r²SCAN+SOC gives trigonal CaLa₂Te₃ in P3̄m1 an atomic volume of 33.7 Å3/atom.

DFT-r2SCAN gives orthorhombic HfZr₂TiSi₈ in Amm2 a heat of formation of -0.60 eV per atom.

v2-sregTM gives the (11-20) surface of Ba2AgAuAs2 in P-6m2 (9.1 Å film) a conduction band minimum below the vacuum level of 2.91 eV.

rVV10 predicts that an ultrathin sheet of orthorhombic Zr₂S₃Se in Pmn2₁ (2 layers) has a calculated direct band gap of 0.837 eV.

r²SCAN+D3(BJ) gives the (001) surface plane of monoclinic CsTiTe₂ in C2/c (8.8 Å film) a magnetic moment per atom of 0.25 μB per atom.

DFT-r2SCAN predicts that monoclinic Sr₂CaPt₇Si₂ in C2/m has a cell length a of 9.713 Å, a lattice parameter b of 5.613 Å and a unit-cell parameter c of 8.847 Å.

DFT-HSE06 predicts that Cs4Au2Cu2TeSe2S in P1 has a mass density of 4.711 g cm⁻³, a mean distance to the closest neighbouring atom of 2.761 Å, a cell length a of 7.816 Å, a lattice parameter b of 7.822 Å, a unit-cell parameter c of 8.375 Å and an average nearest-neighbor distance around S (CN = 2) of 2.251 Å.

vdW-DF-cx gives nitrogen replacing carbon in monoclinic LiCO₂ in P2₁/c (1 in 8) a total spin moment per cell of 1 μB and a largest on-site spin moment of 0.261 μB.

HSE06+D3(BJ) predicts that an ultrathin sheet of orthorhombic AgPbI₃ in Cmc2₁ (2 layers) has a calculated bandgap energy of 3.17 eV.

DFT-PBEsol gives TaNbCN in P3m1 a heat of formation of -0.84 eV per atom.

DFT-PBEsol predicts that Heusler Co₂MnGa in Fm3̄m has a mean density of states in a window of roughly ±0.4 eV centred on EF of 0.705 states/eV per atom, a spin polarization P close to the Fermi level of 59.90 % and a largest on-site spin moment of 2.642 μB. Experiment gives Co2MnGa (Fm-3m) an ordered moment of 3 μB (L21, for Mn).

PET-OMat-S (machine-learned potential) gives trigonal LaScCu₃Ni in P3m1 a compression modulus of 81 GPa.

DFT-HSE06 gives aluminum replacing zinc in orthorhombic Cd₃ZnS₃Se in Amm2 (1 in 4) a calculated maximum gap around the Fermi energy of 1.601 eV and a calculated E_LUMO − E_HOMO of 0.000 eV.

DFT-PBEsol predicts that rocksalt caesium fluoride has a cell length a of 5.945 Å, a mass density of 4.801 g cm⁻³, a mean distance to the closest neighbouring atom of 2.973 Å and an average nearest-neighbor distance around F (CN = 6) of 2.973 Å. In the lab, it shows a = 6.02 Å (293 K) and a density of 4.64 g/cm³ (single crystal).

MS-B86bl predicts that orthorhombic CaH₂F₄ in Fddd has a calculated direct band gap of 8.624 eV.

DFT-PBEsol gives the (10-10) surface of Sc4RuZnGa2 in R-3m (5.3 Å film) a mean density of states in a window of roughly ±0.2 eV centred on EF of 0.739 states/eV per atom.

DFT-PBEsol predicts that the (101) surface plane of tetragonal vanadium(IV) oxide in I4/m (8.1 Å film) has a magnetic moment per atom of 0.33 μB per atom.

DFT-PBEsol predicts that the (101̄0) surface plane of trigonal Na₂ThF₆ in P321 (10.4 Å film) has a calculated direct band gap of 6.620 eV.

DFT-HSE06 predicts that monoclinic CsAu₃Se₂ in C2/m has a calculated bandgap energy of 2.77 eV.

DFT-r2SCAN gives the (100) surface plane of orthorhombic TaPd₃ in Pmmn (6.8 Å film) an E_surf of 1.92 J m⁻².

DFT-PBEsol gives monoclinic RuAsTe in P2₁/c an atomic volume of 19.5 Å3/atom.

DFT-r2SCAN predicts that gold replacing indium in cubic indium mononitride in F4̄3m (1 in 27) (remark: doubtful) has a substitution energy E_sub of 4.58 eV.

DD-r²SCANH predicts that cubic Sc₂Ni₂O₇ in Fd3̄m has a calculated maximum gap around the Fermi energy of 1.716 eV and a calculated E_LUMO − E_HOMO of 1.716 eV.

PET-OMat-S (machine-learned potential) gives the (001) surface plane of orthorhombic ScTiNi in Pnma (14.7 Å film) an E_surf of 1.58 J m⁻².